DFT-PBEsol predicts that O6PdSr2W [No. 225] has an average volume per atom of 13 Å³ per atom. r2SCAN+D3(BJ) gives NbS4Te4W3 [No. 156] an average volume per atom of 22 Å³ per atom. MACE-MPA-0 (machine-learned potential) predicts that Ge2Sn [No. 139] (remark: doubtful: it relaxed to a cell whose proportions differ from the given one's by over 8%) has an average volume per atom of 22 Å³ per atom. Measurements on unstrained Al2Cu (I4/mcm) find a volume of 14.96 Å³/atom (diffraction). DFT (LDA) predicts that Al2Cu [No. 164] (ε_biax = +1% in the (0001) plane) has an average volume per atom of 14 Å³ per atom. DFT-PBE gives BaH6Hf [No. 166] an average volume per atom of 9 Å³ per atom. DFT-PBE predicts that CoNiSi2 [P21] (+1% uniaxial strain along [001]) has an average volume per atom of 11 Å³ per atom. DFT-PBEsol predicts that Hf3O8Ti [No. 115] has an average volume per atom of 11 Å³ per atom. DFT-PBE predicts that BaGaPtZn [No. 160] has an average volume per atom of 25 Å³ per atom. Measurements on LaTiO3 (Pnma) find a volume of 12.52 Å³/atom (diffraction). DFT-PBEsol gives orthorhombic lanthanum titanium trioxide [No. 62] an average volume per atom of 12 Å³ per atom. DFT-r2SCAN gives Zn5S4Se [I-4m2] (+1.2% biaxial strain in the (001) plane) an average volume per atom of 20 Å³ per atom. DFT (LDA) gives MnO7Sb2Zn [No. 5] (ε_[010] = +0.8%, uniaxial) an average volume per atom of 14 Å³ per atom. DFT-PBEsol predicts that GeO3Zn2 [No. 186] has an average volume per atom of 13 Å³ per atom. DFT-PBEsol gives potassium dichloroargentate [No. 123] an average volume per atom of 24 Å³ per atom. SevenNet-l3i5 (machine-learned potential) gives Mn2AuZn [P4/mmm] (remark: doubtful: it relaxed to a cell whose proportions differ from the given one's by over 8%) an average volume per atom of 16 Å³ per atom. PET-MAD-S 1.6 (machine-learned potential) gives WSe3 [P-421m] an average volume per atom of 39 Å³ per atom. In experiments on unstrained GaAsO4 (P3121), the volume is 13.61 Å³/atom (173 K, diffraction). DFT-PBE gives quartz-type gallium arsenate (ε_biax = -2% in the (0001) plane) an average volume per atom of 14 Å³ per atom.